RuAg (P-6m2)
functional: DFT (PBE)
remark: doubtful
largest on-site spin moment: 0.815 μ_B

cubic diiridium phosphide (Fm$\bar{3}$m)
functional: DFT (PBE)
volume per atom: 15 A^3/atom
observed: volume = 14.19 Å³/atom (diffraction)